First-principles data

monoclinic HfS2Se6Zr3 [No. 6], +1.5% strain applied along the [010] axis by SevenNet-0+D3(BJ) (machine-learned potential) -> volume 23.8 Å³/atom
WGe2O6 [C222] by PBE -> density of states within about 0.2 eV of the Fermi level 0.188 states/eV per atom
orthorhombic CrNaO3Rb [No. 63] by PBE+U -> lattice constant a 5.915 Å, lattice constant b 10.97 Å, lattice constant c 5.583 Å
orthorhombic AgCsO [No. 63] by MACE-MPA-0+D3(BJ) (machine-learned potential) (remark: without LO-TO splitting) -> highest zone-center phonon frequency 500 cm-1
cubic ordered GaSb0.75As0.25 [No. 215] by PBEsol (remark: doubtful) -> density of states within about 0.2 eV of the Fermi level 0.042 states/eV per atom
cubic CuSe [No. 216] by r2SCAN+D3(BJ) -> density 5.984 g/cm³, mean distance to the nearest neighbour 2.342 Å, lattice constant a 5.408 Å, shortest distance from Cu to another atom 2.342 Å; vs observed: CuSe (klockmannite (α), P63/mmc): density 5.99 g/cm³
monoclinic In3SSeTe [No. 8], external pressure of 1.5 GPa by TPSS -> mean electron effective mass 0.12 m_e
rhombohedral MoNbP3Ta [No. 146], biaxial ε_∥ = -1.6%, (10-10) plane by PBEsol -> volume 14.8 Å³/atom
monoclinic AlLa2O6Sc [No. 12], biaxial ε_∥ = -1.5%, (100) plane by MACE-MPA-0 (machine-learned potential) -> energy relative to the unstrained cell 6.121 meV/atom, mean in-plane stress, positive in tension -5.434 GPa
cubic AgInMgSn [No. 216] by PBE (remark: doubtful: it includes the strain energy of another functional's geometry) -> formation energy 0.08 eV/atom
tetragonal ordered In0.5Ga0.5P [No. 115], keeping the InGaAs2 lattice by PBE (remark: without LO-TO splitting) -> highest zone-center phonon frequency 278 cm-1; vs observed: unstrained In0.5Ga0.5P (alloy, F-43m): highest zone-centre phonon 372 cm⁻¹ (infrared transmission)
trigonal ordered W0.5Mo0.5N [No. 156], +0.75% strain applied along the [0001] axis by MACE-MPA-0 (machine-learned potential) -> lowest optical phonon at the zone centre (negative if imaginary) 83.18 cm⁻¹
orthorhombic CoMnNi6 [No. 25], +1.5% strain applied along the [001] axis by PET-OMat-S (machine-learned potential) -> energy relative to the unstrained cell 1.766 meV/atom, uniaxial stress, positive in tension 3.393 GPa
tetragonal ordered HgS0.5Te0.5 [No. 115], uniaxially strained by +1.5% along [001], zero transverse strain by PBEsol0 -> calculated band gap 0.57 eV
RbSrBr2I [P4/mmm] by PBE -> hole mass (harmonic mean over directions) 1.602 m_e
Bi2CTe [Cm] by AM05 -> density of states within about 0.2 eV of the Fermi level 0.164 states/eV per atom, mean Fermi velocity 4.438 10⁵ m/s